Calculated properties

crystal & symmetry & system & theory & remark & result & expt. \\
\hline
cubic ordered GaAs0.25P0.75 & P-43m & +2.4% [110] uniaxial strain & PET-MAD-S 1.6 (machine-learned potential) & - & energy relative to the unstrained cell 4.343 meV/atom; uniaxial stress, positive in tension 2.771 GPa & - \\
monoclinic aluminium sulphide & Cc & biaxially strained by -1.5% in the (001) plane & PW91 & - & computed smallest direct gap 2.862 eV & unstrained Al2S3 (P61): band gap 4.1 eV \\
orthorhombic PbSi3C2Ge2 & Amm2 & - & DFT-PBE & - & computed band gap 0.00 eV & - \\
monoclinic Zn3Bi2S2Cl8 & C2/m & - & PET-OMAD-S+D3(BJ) (machine-learned potential) & - & lowest optical phonon at the zone centre (negative if imaginary) -52.29 cm⁻¹ & - \\
PtCoB2 & I-4m2 & - & WC & - & density of states within about 0.2 eV of the Fermi level 0.276 states/eV per atom & - \\
tetragonal Ti2CN & P4/mmm & - & DFT-r2SCAN & - & volume 9.8 Å³/atom & - \\
monoclinic Ru4Ir & Cm & -3% [010] uniaxial strain & DFT-PBEsol & - & longest distance from Ir to its first shell of neighbours 2.726 Å; mean transverse strain 0.718 % & - \\
hexagonal TaNbCN & P63mc & - & PET-OMat-S (machine-learned potential) & - & elastic constant C44 155.2 GPa & - \\
tetragonal ordered Hf0.25Zr0.75O2 & P-4m2 & biaxially strained by -0.8% in the (001) plane & rev-vdW-DF2 & - & mean electron effective mass 0.88 m_e & - \\
monoclinic LiBi2NbO6 & Pm & biaxially strained by +1% in the (010) plane & DFT-PBE & doubtful & mean electron effective mass 0.95 m_e & - \\
beta-gallium(III) nitride & - & under 3 GPa & MS2 & - & hole mass (harmonic mean over directions) 0.321 m_e & GaN (hexagonal, P63mc) at ambient pressure: hole mass 0.8 m_e (300 K) \\
high quartz (silicon dioxide) & - & under 5 GPa & PBE+D3(BJ) & - & mean electron effective mass 0.53 m_e & SiO2 (amorphous): electron mass 0.5 m_e (film, tunnelling effective mass, thermally grown thin oxide, Fowler-Nordheim tunnelling) \\
indium(III) nitride & - & biaxially strained by +2% in the (0001) plane & GFN1-xTB (tight binding) & - & volume 17.8 Å³/atom & unstrained InN (P63mc): volume 15.39 Å³/atom (diffraction) \\
tetragonal ordered BaTi0.5Zr0.5O3 & P4/mmm & - & DFT-PBEsol & - & hole mass (harmonic mean over directions) 1.223 m_e & - \\
monoclinic Ni2Cu3 & C2/m & - & DFT-PBE & - & lattice constant a 7.956 Å; lattice constant b 3.591 Å; lattice constant c 5.634 Å; density 8.924 g/cm³; mean distance to the nearest neighbour 2.515 Å; β of the conventional cell 134.6 ° & - \\
tetragonal CsCeO2 & P4/mmm & +2% axial strain along [001] at fixed cross-section & DFT (LDA) & - & net magnetic moment 0.06 μB/atom & - \\
rhombohedral ordered Sc0.5In0.25Al0.25N & R-3m & R-3m configuration, 20% heteroatomic pairs & PET-MAD-S 1.6 (machine-learned potential) & - & volume 10.8 Å³/atom & - \\
monoclinic ordered Sn0.25Ge0.75Se & C2/m & biaxially strained by +0.5% in the (001) plane & WC & - & energy relative to the unstrained cell 0.418 meV/atom; mean in-plane stress, positive in tension 0.567 GPa & - \\
tetragonal LiBSiO4 & I-4 & - & SevenNet-0 (machine-learned potential) & - & volume 9.7 Å³/atom & volume 9.29 Å³/atom (diffraction) \\
Rb3BrI2 & P4/mmm & - & DFT-PBEsol & - & elastic constant C13 5.87 GPa; elastic constant C33 31.95 GPa; elastic constant C44 5.18 GPa & - \\
monoclinic Y4BiAsO4 & C2/m & -3% [010] uniaxial strain & DFT-PBEsol & - & density of states within about 0.2 eV of the Fermi level 0.130 states/eV per atom; energy relative to the unstrained cell 5.530 meV/atom; uniaxial stress, positive in tension -2.809 GPa & - \\
trigonal Bi6Te5Se & P3m1 & biaxially strained by -2% in the (0001) plane & GFN1-xTB (tight binding) & - & volume 29.8 Å³/atom & - \\
cassiterite (stannic oxide) & - & - & DFT-PBE & - & lattice constant a 4.832 Å; lattice constant c 3.243 Å; density 6.611 g/cm³; mean distance to the nearest neighbour 2.092 Å; shortest distance from O to its first shell of neighbours 2.092 Å; longest distance from O to its first shell of neighbours 2.095 Å & a = 4.74, c = 3.19 Å (rutile), density 6.95 g/cm³ (cassiterite, single crystal) \\
monoclinic HfZr2O6 & C2 & +2.4% [100] uniaxial strain & PET-OMat-S (machine-learned potential) & - & volume 25.5 Å³/atom & - \\
tetragonal titania & P42/nmc & - & GW (G0W0 from PBE) & - & computed band gap 3.80 eV & TiO2 (anatase, I41/amd): band gap 3.2 eV (bulk value) \\
rock-salt zinc telluride & - & - & DFT-PBE & - & bulk modulus 54 GPa & ZnTe (cubic ZnS type, F-43m): bulk modulus 51 GPa (mean cation polyhedral modulus, equals crystal's by symmetry) \\
hexagonal germanium carbide & P-6m2 & - & AM05 & - & density of states within about 0.2 eV of the Fermi level 0.380 states/eV per atom; mean Fermi velocity 10.09 10⁵ m/s & - \\
TiSO5 & Pnma & +1.6% biaxial strain in the (001) plane & DFT-PBE & doubtful & mean electron effective mass 1.03 m_e & - \\
ZrOSe & P4/nmm & - & DFT-PBEsol & - & elastic constant C33 237.3 GPa; elastic constant C44 97.42 GPa; Poisson's ratio (Hill average) 0.272; longitudinal speed of sound in a polycrystal 6.246 km/s; transverse speed of sound in a polycrystal 3.495 km/s; elastic Debye temperature 473.6 K & - \\
tetragonal B3PSb2 & I-4m2 & - & DFT-PBE & - & computed smallest direct gap 0.403 eV & - \\
PtPb2 & I4/mcm & - & DFT-r2SCAN & - & density of states within about 0.2 eV of the Fermi level 0.485 states/eV per atom & - \\
ordered MoS1.5Se0.5 & - & 2D slab & DFT-PBE & - & formation energy -0.83 eV/atom & - \\